Simulation summary

Formula & Space group & System & observed & Theory & Calculated direct band gap [eV] \\
\hline
Sc2In2GaN5 & R3m & -0.75% biaxial strain in the (0001) plane & - & DFT (PBEsol) & 2.022 \\
HfO2 (hafnium oxide) & C2/m, No. 12 & biaxially strained by +1.6% in the (100) plane, cell otherwise fixed & unstrained HfO2 (monoclinic, P21/c): smallest direct gap = 5.61 eV (powder, 300 K, diffuse reflectance) & HSE06@PBE & 6.965 \\